DFT results

NbNi2Sn (space group Fm-3m) was studied in PBEsol, where its computed band gap Eg equals 0.00 eV. In the lab, it shows a band gap of 0 eV (a metal, no gap).